{"compound": "B2 NiGa", "space_group": "Pm3̄m, cubic", "method": "GGA-PBEsol", "bulk elastic modulus [GPa]": 180}
{"compound": "Ag₂V₃S₆Te", "space_group": "P6̄2m, hexagonal", "method": "rSCAN", "calculated bandgap energy [eV]": 0.00}
{"compound": "MgInAlO₄ (magnesium indium aluminum oxide)", "space_group": "R3m, rhombohedral", "method": "GGA-PBEsol", "atomic volume [Å³ per atom]": 11.2}
{"compound": "Sb₂SeTe₂", "system": "atomically thin sheet", "method": "HSE06@PBE", "calculated bandgap energy [eV]": 0.96}
{"compound": "Al₂S₂Te", "space_group": "I4₁md, tetragonal", "system": "on the lattice of Ga2S2Te", "method": "GGA-PBEsol", "calculated bandgap energy [eV]": 2.57}
{"compound": "WPtO₄ (tungsten platinum oxide)", "space_group": "Cmmm, orthorhombic", "method": "GGA-PBEsol", "D_calc [g/cm^3]": 10.87, "⟨dNN⟩ [Å]": 1.966, "a-axis length [Å]": 6.588, "unit-cell edge length b [Å]": 6.805, "lattice parameter c [Å]": 3.018, "⟨dNN⟩ (W site, 6-fold coordination) [Å]": 1.976}
{"compound": "SrNbO₃ (strontium niobium oxide)", "space_group": "P4/mbm, tetragonal", "system": "+1.6% uniaxial strain along [001], other dimensions held", "method": "DFT-LDA", "density of electronic states g(E) within roughly 0.2 eV on either side of the Fermi level [states/eV per atom]": 0.253, "strain energy [meV per atom]": 3.512, "uniaxial stress (+ tensile, − compressive) [GPa]": 5.756}
{"compound": "TaNb₂C₃ (tantalum niobium carbide)", "space_group": "Immm, orthorhombic", "system": "+0.5% biaxial strain in the (001) plane", "method": "GGA-PBE", "atomic volume [Å³ per atom]": 11.3}
{"compound": "Au-Ni-Sn compound AuNi₃Sn₄", "space_group": "C2/m, monoclinic", "method": "r²SCAN", "density of electronic states g(E) within roughly 0.2 eV on either side of the Fermi level [states/eV per atom]": 0.479}
{"compound": "ZrTa₂Co₃B₅ (zirconium tantalum cobalt boride)", "space_group": "P6₃/mmc, hexagonal", "method": "GGA-PBE", "a-axis length [Å]": 3.306, "lattice parameter c [Å]": 26.60}
{"compound": "MgCdPbGeO₆", "space_group": "R3, rhombohedral", "method": "GGA-PBEsol", "calculated bandgap energy [eV]": 0.57}
{"compound": "ordered Sn₀.₅Ge₀.₅Se₂", "space_group": "P4̄2₁m, tetragonal", "method": "GGA-PBEsol", "lowest zone-centre optic mode frequency (negative when imaginary) [1/cm]": -74.88}
{"compound": "HfN (hafnium nitride)", "space_group": "P6₃/mmc, hexagonal", "method": "GGA-PBEsol", "atomic volume [Å³ per atom]": 11.8, "experiment": "HfN (Fm-3m): volume = 11.53 Å³/atom (diffraction)"}
{"compound": "Ba₂OI₂", "space_group": "Ibam, orthorhombic", "system": "-1.5% biaxial strain in the (001) plane", "method": "GGA-PBE", "strain energy [meV per atom]": 2.651, "mean in-plane stress σ∥ (positive = tensile) [GPa]": -0.719}
{"compound": "Fe-Ni compound Fe₁₁Ni", "space_group": "P6̄m2, hexagonal", "system": "on the lattice of Ru11Ni", "method": "GGA-PBE", "⟨dNN⟩ [Å]": 2.635, "⟨dNN⟩ (Fe site, 12-fold coordination) [Å]": 2.682}
{"compound": "K-Pb compound KPb₂", "space_group": "Fd3̄m, cubic", "method": "PBE+D3(BJ)", "atomic volume [Å³ per atom]": 34.8, "experiment": "KPb2 (P63/mmc): volume = 34.44 Å³/atom (diffraction)"}
{"compound": "Ga₂NP", "space_group": "P6̄m2, hexagonal", "method": "rev-vdW-DF2", "atomic volume [Å³ per atom]": 20.3}
{"compound": "InGa3Te4", "space_group": "P3m1", "method": "PET-MAD-S 1.6+D3(BJ) (machine-learned potential)", "elastic constant C44 [GPa]": 10.82}
{"compound": "YSc₂N₃ (yttrium scandium nitride)", "space_group": "Immm, orthorhombic", "method": "PET-OMat-S (machine-learned potential)", "lowest zone-centre optic mode frequency (negative when imaginary) [1/cm]": 145.1}
{"compound": "Ti₂TaMoSi₄ (titanium tantalum molybdenum silicide)", "space_group": "Pmm2, orthorhombic", "method": "PET-OMAD-S (machine-learned potential)", "remark": "without LO-TO splitting", "highest phonon wavenumber at q = 0 (without LO–TO splitting) [1/cm]": 441}
{"compound": "W5GeSi9", "space_group": "Fmm2", "system": "-1% biaxial strain in the (001) plane", "method": "GGA-PBE", "density of electronic states g(E) within roughly 0.4 eV on either side of the Fermi level [states/eV per atom]": 0.151, "strain energy [meV per atom]": 4.510, "mean in-plane stress σ∥ (positive = tensile) [GPa]": -5.114}
{"compound": "NbWS₂Se₂", "space_group": "P3m1, trigonal", "method": "r2SCAN+rVV10", "remark": "doubtful: it includes the strain energy of another functional's geometry", "heat of formation [eV/atom]": -0.93}
{"compound": "K₂PtF₄ (potassium platinum fluoride)", "space_group": "I4/mmm, tetragonal", "method": "GGA-PBEsol", "heat of formation [eV/atom]": -1.90}
{"compound": "InGa3Al2As6", "space_group": "P3m1", "system": "+1% biaxial strain in the (11-20) plane", "method": "r²SCAN", "strain along the (112̄0) plane normal [%]": -0.556}